Simulation summary

| formula | space group | system | theory | result | experiment |
|---|---|---|---|---|---|
| akimotoite (MgSiO3) | R-3 | - | DFT-PBEsol | shear modulus (VRH average) 125.8 GPa; polycrystalline Young's modulus (Hill) 312.5 GPa; stiffness matrix element C11 438.4 GPa; stiffness matrix element C12 147.2 GPa; stiffness matrix element C13 80.20 GPa; stiffness matrix element C33 352.1 GPa | shear modulus = 132 GPa (ilmenite structure, 298 K, isotropic average), C11 = 457 GPa (single crystal, Brillouin spectroscopy at room conditions), C12 = 168 GPa (ilmenite, single crystal), C13 = 70 GPa (ilmenite structure, 298 K), C33 = 382 GPa (ilmenite structure, 298 K); MgSiO3 (phase not stated): Young's modulus = 90 GPa (ceramic) |
| CsClF6 | R-3m | uniaxially strained by +2% along [11-20] | HISS | cell volume per atom 19.1 Å³/atom | - |